Simulation summary

HSE run on SrAg2GeS4 (Pmn21), +3% biaxial (100) strain at constant perpendicular cell length finished: calculated energy gap = 2.39 eV [expt.: unstrained SrAg2GeS4 (tetragonal): band gap = 1.73 eV]
HSE run on nickel vanadium germanide Ni4V2Ge5 (Ibam), uniaxial strain ε = -1% along [100] finished: calculated energy gap = 0.00 eV
DD-RSH-CAM run on LiSb3O4Br2 (Amm2), +2% biaxial (100) strain at constant perpendicular cell length finished: calculated direct band gap = 3.832 eV
GW (G₀W₀@PBEsol) run on Zr4SnS7Se3 (P3m1) finished: calculated energy gap = 1.19 eV
HSE run on hafnium antimonide Hf5Sb4 (P63/mcm) finished: heat of formation = -0.54 eV/atom
HSE run on intermetallic Cs3K3Bi2 (P3m1) finished: calculated direct band gap = 0.510 eV
HSE run on molybdenum aluminum nitride Mo2AlN (P63/mmc) finished: density of states within about 0.2 eV of the Fermi energy = 0.405 states/eV per atom
GGA-PBEsol run on Na2BeGeP2 (P3m1) finished: elastic modulus C33 = 65.16 GPa, elastic modulus C44 = 9.36 GPa, isotropic Poisson ratio (VRH) = 0.270
GGA-PBEsol run on intermetallic Mn2SnPb3 (Fmm2), +2.4% biaxial (001) strain at constant perpendicular cell length (remark: doubtful) finished: elastic strain energy = 9.583 meV/atom
HSE run on cesium chromium selenide CsCr5Se8 (C2/m), under 0.5 GPa finished: calculated energy gap = 0.87 eV
r²SCAN run on Pb2SnSSe2 (P-3m1) (remark: doubtful: the gap is so narrow that the bands may be inverted) finished: CBM effective mass = 0.12 m_e
PBEsol+DMFT run on chromium sulfur bromide (Pmmn), in the CrSCl lattice finished: max. long-lived d moment (PM state) = 3.095 Bohr magnetons, maximum instantaneous local moment of a d shell = 3.302 Bohr magnetons
HSE06+BSE run on manganese perrhenate (P-3m1), (0001) in-plane biaxial strain of +1% (remark: not the ground state) finished: lowest direct exciton binding energy = 1.288 eV, lowest optically allowed excitonic transition energy = 2.841 eV, n(589 nm) with excitonic effects = 2.054
AM05 run on intermetallic Rh2Cu7 (Fmmm), in the Rh2Pt7 lattice finished: density of states within about 0.2 eV of the Fermi energy = 0.890 states/eV per atom
PET-MAD-S 1.6 (machine-learned potential) run on Zr3TiC2Pb2 (P3m1) (remark: without LO-TO splitting) finished: highest phonon wavenumber at q = 0 (without LO–TO splitting) = 529 cm⁻¹
r²SCAN run on Sn4GeSi3 (Amm2) finished: heat of formation = 0.11 eV/atom
r2SCAN+rVV10 run on C2H9N4O4P (Cc) (remark: doubtful) finished: CBM effective mass = 3.30 m_e
HISS run on β-magnesium pyrovanadate, uniaxial strain ε = +1% along [010] finished: calculated direct band gap = 5.409 eV, hole eff. mass (directional harmonic avg.) = 3.147 m_e, elastic strain energy = 0.409 meV/atom, σ_uniaxial (tensile > 0) = 1.098 GPa
optB88-vdW run on BaV3O8 (C2/m) finished: net magnetization = 0.08 Bohr magnetons per atom
HSE run on intermetallic SrLaAgZn (Pm), Pm ordering, 50% unlike pairs (remark: doubtful: it includes the strain energy of another functional's geometry) finished: configurational energy (Amm2 ordering taken as zero) = 0.563 meV/atom
GGA-PBEsol run on monostrontium ruthenate (Imma), (010) in-plane biaxial strain of +2% finished: density of states within about 0.2 eV of the Fermi energy = 0.503 states/eV per atom, near-E_F spin polarization = -17.67 %, maximum local spin moment = 1.241 Bohr magnetons, elastic strain energy = 10.12 meV/atom, half-trace of the in-plane stress tensor (compression negative) = 6.728 GPa [expt.: unstrained SrRuO3 (perovskite, Pnma): ordered moment = 1.4 μB (for Ru, neutron diffraction)]
B3LYP run on beta-indium(II) selenide finished: calculated direct band gap = 1.530 eV [expt.: band gap = 1.34 eV (as the energy of the lowest free exciton, at 17 K, by optical absorption, on a single crystal)]
HSE run on BaMgPF (P4/nmm) finished: calculated energy gap = 2.49 eV
GGA-PBEsol run on Co5Ni3Fe2 (Amm2), on the lattice of Co5Ni3Pt2 finished: net magnetization = 1.52 Bohr magnetons per atom
GGA-PBEsol run on strontium zirconium titanium oxide Sr3ZrTi2O9 (P-3m1) finished: heat of formation = -3.31 eV/atom
revTPSS run on A15 Ti3Ir (Pm-3n), uniaxial strain ε = +2.25% along [110] (remark: doubtful: the cells may differ in a second way, such as a distortion that only some of them made, so their differences needn't come from the stated change) finished: density of states within about 0.2 eV of the Fermi energy = 1.200 states/eV per atom
GGA-PBEsol run on intermetallic Ti3MoRu2 (P4/mmm) finished: lowest zone-center optical phonon frequency (negative if imaginary) = 106.8 cm⁻¹
rVV10 run on SbSeCl (P21/m) finished: lattice parameter a = 6.050 Å, cell length b = 4.072 Å, c-axis lattice parameter = 7.050 Å, theoretical density = 4.516 g cm⁻³, avg. NN distance r_NN = 2.815 Å
HSE run on Ag2CdSiSTe3 (P1), P1 order with 67% unlike pairs finished: calculated energy gap = 1.65 eV
r²SCAN run on CdSr2O3 (C2/m) finished: CBM effective mass = 0.32 m_e
HSE run on CaAgTeF (P4/nmm), -1% uniaxial strain along [001] finished: lattice parameter a = 4.187 Å, c-axis lattice parameter = 9.559 Å, theoretical density = 5.837 g cm⁻³, avg. NN distance r_NN = 2.653 Å, shortest center-to-vertex distance in the Ca coordination polyhedron = 2.416 Å, maximum distance from Ca to its first-shell neighbors = 2.416 Å
DFT-LDA run on Cl (Pbca), at 8 GPa finished: CBM effective mass = 0.58 m_e